Computed values

1. CdHgTe2 (space group P-4m2), at 4 GPa: Stillinger-Weber (force field) lowest optical phonon at the zone centre (negative if imaginary) 63.97 cm⁻¹
2. alpha-SnO (space group P4/nmm): LDA volume 17 Å³/atom; vs lab value: volume 17.48 Å³/atom (diffraction)
3. WMo₃S₈ (space group #44), (010) plane strained biaxially by +0.8%: PBE+D3(BJ) longest distance from S to its first shell of neighbours 2.412 Å, strain normal to the (010) plane -0.259 %
4. PbSnI₄ (space group #166): rev-vdW-DF2 computed smallest direct gap 1.865 eV
5. cubic cesium thallium trichloride (space group #225), +1.5% uniaxial deformation along [111]: SevenNet-0 (machine-learned potential) volume 36 Å³/atom
6. MgZnTe₂ (space group #156): GGA-PBE mean electron mass 0.11 m_e
7. NaGdGa₆ (space group #123): MACE-MPA-0 (machine-learned potential) elastic constant C44 25.85 GPa, Poisson's ratio (Hill average) 0.266, longitudinal speed of sound in a polycrystal 3.536 km/s, transverse speed of sound in a polycrystal 1.996 km/s, elastic Debye temperature 245.0 K
8. alpha-PbO (space group P4/nmm): vdW-DF-cx computed band gap 1.2 eV; vs lab value: band gap 1.9 eV (tetragonal, indirect)
9. zinc telluride, (110) in-plane biaxial strain of +1.5%, no out-of-plane cell relaxation: GGA-PBEsol lowest optical phonon at the zone centre (negative if imaginary) 170.3 cm⁻¹
10. hcp lanthanum metal (space group #194): r²SCAN volume 38 Å³/atom; vs lab value: La (Fm-3m): volume 37.03 Å³/atom (diffraction)
11. Mg3Zn4O7 (space group R3m), R3m order with 29% unlike pairs: rigid-ion Morse (force field) elastic constant C44 29.71 GPa, Poisson's ratio (Hill average) 0.385, longitudinal speed of sound in a polycrystal 6.404 km/s, transverse speed of sound in a polycrystal 2.770 km/s, elastic Debye temperature 408.7 K
12. PdNi₆Cu₂Sn₃ (space group #164), (0001) plane strained biaxially by -4.5%: PET-OMat-S (machine-learned potential) energy relative to the unstrained cell 54.99 meV/atom, mean in-plane stress, positive in tension -14.56 GPa
13. Sc2InAlN4 (space group R3m), R3m order with 20% unlike pairs: GGA-PBEsol energy relative to the R-3m order with 40% unlike pairs -14.15 meV/atom
14. GeSi3 (space group P-4m2), -3% biaxial strain in the (001) plane: PET-OMat-S (machine-learned potential) (remark: without LO-TO splitting) top optical phonon 496 cm-1; vs lab value: Si0.75Ge0.25 (diamond-type random alloy, Fd-3m): highest zone-centre phonon 502 cm⁻¹ (film, 300 K, Raman scattering)
15. In₃Ga₂AlP₆ (space group #8): GFN1-xTB (tight binding) lowest optical phonon at the zone centre (negative if imaginary) 50.90 cm⁻¹
16. InAlSb2 (space group P-4m2): GGA-PBE (remark: without LO-TO splitting) top optical phonon 302 cm-1